Computed values

Formula	Symmetry	Case	Theory	Result	experimental value
CaCr4O7	C2/c	-	r2SCAN meta-GGA	net magnetization 1.00 μB/atom	-
rhombohedral ordered ZnS₀.₅Se₀.₅	R3m	-	GW (G₀W₀@PBE)	calculated minimum direct energy gap 2.667 eV	-
BaYMnO4	Pnma	-	PBE+U	E_form -3.04 eV/atom	-
rhombohedral ScTiBiAlO₆	R3	-	DFT (PBEsol)	volume 11.3 Å3/atom	-
tetragonal copper	I4/mmm	-	SevenNet-l3i5 (machine-learned potential)	volume 11.9 Å3/atom	Cu (Fm-3m): volume 11.60 Å³/atom (diffraction)
Ba2ZrTiO6	Fm-3m	-1.5% uniaxial strain along [111], other dimensions held	r2SCAN meta-GGA	calculated bandgap 2.79 eV	unstrained Ba2ZrTiO6 (alloy, Pm-3m): band gap 3.3 eV (diffuse reflectance)
ordered ZrS₀.₅Se₁.₅	-	ultrathin sheet	DFT (PBE)	CBM depth below vacuum 5.54 eV	-
trigonal NiAg₂In	P3m1	at 2 GPa	DFT (PBEsol)	volumetric strain -1.785 %	-